With vdW-DF3-opt2, we obtain for NaCl-type tin selenide a V/N of 27 A^3/atom. Experimentally, it has a volume of 27.27 Å³/atom (diffraction).